- tetragonal Rb4SrZr8W52Bi8 [P4/mmm]: PBEsol, for its lowest face surface energy 0.15 J/m², work function 2.46 eV
- Chevrel-phase PuMo6Se8: r2SCAN (remark: the magnetic order is undecided) net moment 0.00 μB/atom
- tetragonal Na2Mg5HfTa4Ru4 [P4mm]: r2SCAN mean surface energy of the equilibrium shape 0.64 J/m², share of the equilibrium shape on its main form of face 73 %, flatness of the equilibrium shape 5.1, elongation of the equilibrium shape 1, sphericity of the equilibrium shape 0.60, formation energy of a 5 nm particle -0.125 eV per atom
- tetragonal Na2ReO4 [I4/mmm]: r2SCAN net moment 0.00 μB/atom
- monoclinic Pb4La2O7 [C2/m]: r2SCAN net moment 0.00 μB/atom
- 1T-ZrTe2 [P-3m1]: r²SCAN+D4 exfoliation energy 16.1 meV/Å²
- GeP2N4 [Pna21], (010) surface: r²SCAN+rVV10 surface energy 1.38 J/m2
- Zn2Mo3O8 [P63mc]: HSE06 theoretical least direct gap 2.93 eV, theoretical band gap with spin-orbit coupling 2.92 eV; vs expt.: smallest direct gap = 1.9 eV (single crystal, photoelectrochemical photocurrent spectrum), band gap = 1.75 eV (polar hexagonal A2Mo3O8 (kamiokite type), single crystal, optical transmittance)
- orthorhombic ZnSe [Pbam]: r²SCAN+rVV10 bulk modulus 64 GPa; vs expt.: ZnSe (F-43m): bulk modulus = 64 GPa
- orthorhombic CaPd2O5 [Cmcm], point defect He_i: r2SCAN change of the cell's net moment with one He atom added 0.00 μB
- trigonal Ca2SnTe3 (01-12) surface [P-3m1]: r²SCAN+rVV10 ionization energy 4.35 eV
- Ti5Mo2Zn2C6 [R-3m]: r2SCAN bulk modulus 213 GPa